Computed values

rhombohedral Lu2Co15Cd2 in R-3m, rhombohedral; r2SCAN meta-GGA; largest atomic moment: 1.88 μB; magnetisation: 1.13 T; size of the spin polarisation at Fermi level: 54 %; lead of parallel spins over the best other order: 117 meV per magnetic atom
tetragonal La2MnO4 in I4/mmm, tetragonal; r2SCAN+rVV10 (remark: the magnetic order is undecided); largest atomic moment: 3.65 μB; magnetisation: 0.55 T; size of the spin polarisation at Fermi level: 29 %; lead of parallel spins over the best other order: 1 meV per magnetic atom
TiCrIr2B2 in P-62m; r2SCAN meta-GGA; largest atomic moment: 1.93 μB; magnetisation: 0.12 T; size of the spin polarisation at Fermi level: 20 %; lead of parallel spins over the best other order: -87 meV per magnetic atom; vs experiment: TiCrIr2B2 (phase not stated): saturation moment per atom 0.0083 μB (2 K, at 5 T)
hexagonal TiWFe2B2 in P-62m, hexagonal; r2SCAN meta-GGA; largest atomic moment: 1.66 μB; magnetisation: 0.12 T; size of the spin polarisation at Fermi level: 41 %; lead of parallel spins over the best other order: -93 meV per magnetic atom
orthorhombic Mn2SnSeS3 in Amm2, orthorhombic; HSE06 hybrid DFT; largest atomic moment: 4.45 μB; magnetisation: 0.00 T; lead of parallel spins over the best other order: -56 meV per magnetic atom
rhombohedral NiFeF6 in R32, rhombohedral; r2SCAN+U (remark: the magnetic order is undecided); largest atomic moment: 4.05 μB; magnetisation: 0.12 T; lead of parallel spins over the best other order: -22 meV per magnetic atom
Ag2TcI6 in R-3; r2SCAN+rVV10; largest atomic moment: 2.24 μB; magnetisation: 0.00 T; lead of parallel spins over the best other order: -26 meV per magnetic atom
Y5CoGe3 in P63/mcm; r2SCAN meta-GGA; largest atomic moment: 1.33 μB; magnetisation: 0.01 T; size of the spin polarisation at Fermi level: 60 %; lead of parallel spins over the best other order: 36 meV per magnetic atom
orthorhombic Co4NiPt in Amm2, orthorhombic; r2SCAN meta-GGA; largest atomic moment: 2.01 μB; magnetisation: 1.42 T; size of the spin polarisation at Fermi level: 51 %; lead of parallel spins over the best other order: 130.2 meV per magnetic atom
orthorhombic EuPt2In in Pnma, orthorhombic; DFT (PBE); largest atomic moment: 6.66 μB; magnetisation: 0.88 T; size of the spin polarisation at Fermi level: 63 %; lead of parallel spins over the best other order: 4 meV per magnetic atom
hexagonal Mn2CuBi2 in P-6m2, hexagonal; r2SCAN meta-GGA; largest atomic moment: 4.14 μB; magnetisation: 0.88 T; size of the spin polarisation at Fermi level: 5 %; lead of parallel spins over the best other order: 99 meV per magnetic atom
cubic LaAg3(PO4)3 in Fm-3c, cubic; r2SCAN meta-GGA; largest atomic moment: 0.41 μB; magnetisation: 0.00 T; lead of parallel spins over the best other order: -66 meV per magnetic atom
trigonal NaNiInF6 in P312, trigonal; r2SCAN+U (remark: the magnetic order is undecided); largest atomic moment: 1.75 μB; magnetisation: 0.19 T; lead of parallel spins over the best other order: 0.0 meV per magnetic atom
orthorhombic ThMnNi4 in Cmmm, orthorhombic; r2SCAN meta-GGA; largest atomic moment: 3.48 μB; magnetisation: 0.62 T; size of the spin polarisation at Fermi level: 29 %; lead of parallel spins over the best other order: 59.9 meV per magnetic atom
orthorhombic SrCo(AsO4)(OH) in P212121, orthorhombic; r2SCAN+U; largest atomic moment: 2.55 μB; magnetisation: 0.00 T; lead of parallel spins over the best other order: -4 meV per magnetic atom
tetragonal CeRh2P2 in P4/nmm, tetragonal; r2SCAN meta-GGA; largest atomic moment: 0.75 μB; magnetisation: 0.00 T; size of the spin polarisation at Fermi level: 0.0 %; lead of parallel spins over the best other order: -23 meV per magnetic atom
γ-CoV2O6 in P-1; r2SCAN+U (remark: the magnetic order is undecided); largest atomic moment: 2.58 μB; magnetisation: 0.35 T; lead of parallel spins over the best other order: 0.0 meV per magnetic atom; vs experiment: saturation moment per atom 0.3222 μB (powder, in a saturating field, 2 K, magnetisation isotherm); CoV2O6 (C2/m): ordered moment 4.77 μB (for Co, 4 K, neutron powder diffraction)
hexagonal FeCo2H2 in P63/mmc, hexagonal; DFT (PBE); largest atomic moment: 2.01 μB; magnetisation: 1.57 T; size of the spin polarisation at Fermi level: 45 %; lead of parallel spins over the best other order: 83 meV per magnetic atom
cubic Mn2GeN4 in Fd-3m, cubic; r2SCAN meta-GGA; largest atomic moment: 2.52 μB; magnetisation: 0.00 T; lead of parallel spins over the best other order: -44 meV per magnetic atom
monoclinic TlFeTe2 in C2/m, monoclinic; r2SCAN+rVV10; largest atomic moment: 3.23 μB; magnetisation: 0.00 T; lead of parallel spins over the best other order: -297 meV per magnetic atom
layered LiVO2 in R-3m, rhombohedral; r2SCANh; largest atomic moment: 1.48 μB; magnetisation: 0.00 T; lead of parallel spins over the best other order: -63 meV per magnetic atom
NaMn4AsSe3 in P4mm; r2SCAN+rVV10; largest atomic moment: 3.99 μB; magnetisation: 0.00 T; lead of parallel spins over the best other order: -435 meV per magnetic atom
orthorhombic KMn4NCl6 in Pma2, orthorhombic; HSE06 hybrid DFT; largest atomic moment: 3.92 μB; magnetisation: 0.00 T; lead of parallel spins over the best other order: -137 meV per magnetic atom
monoclinic NiFe3O6 in Pc, monoclinic; r2SCAN+U; largest atomic moment: 3.88 μB; magnetisation: 0.00 T; lead of parallel spins over the best other order: -135.6 meV per magnetic atom
monoclinic CuVO2 in C2/c, monoclinic; r2SCAN+U; largest atomic moment: 1.52 μB; magnetisation: 0.00 T; lead of parallel spins over the best other order: -27 meV per magnetic atom
Nb2SCl3 in C2/m; r2SCAN meta-GGA; largest atomic moment: 0.62 μB; magnetisation: 0.00 T; lead of parallel spins over the best other order: -61.5 meV per magnetic atom
cubic CsK2FeF6 in F-43m, cubic; r2SCAN+U (remark: the magnetic order is undecided); largest atomic moment: 4.09 μB; magnetisation: 0.33 T; lead of parallel spins over the best other order: 0.0 meV per magnetic atom
cubic Fe7O12 in Im-3, cubic; r2SCAN meta-GGA (remark: the magnetic order is undecided); largest atomic moment: 3.69 μB; magnetisation: 0.00 T; lead of parallel spins over the best other order: -206 meV per magnetic atom
monoclinic Cs3NiSiO5 in P21/m, monoclinic; r2SCAN+U (remark: the magnetic order is undecided); largest atomic moment: 0.83 μB; magnetisation: 0.05 T; lead of parallel spins over the best other order: 0.0 meV per magnetic atom
monoclinic Ca2FeTiO6 in P21/c, monoclinic; DFT (PBE); largest atomic moment: 1.56 μB; magnetisation: 0.22 T; size of the spin polarisation at Fermi level: 100 %; lead of parallel spins over the best other order: 51 meV per magnetic atom
triclinic Cu2V2F15 in P-1, triclinic; r2SCAN+U (remark: the magnetic order is undecided); largest atomic moment: 1.14 μB; magnetisation: 0.05 T
tetragonal FeTi2O6 in P42/mnm, tetragonal; r2SCAN+U; largest atomic moment: 3.39 μB; magnetisation: 0.00 T; lead of parallel spins over the best other order: -6 meV per magnetic atom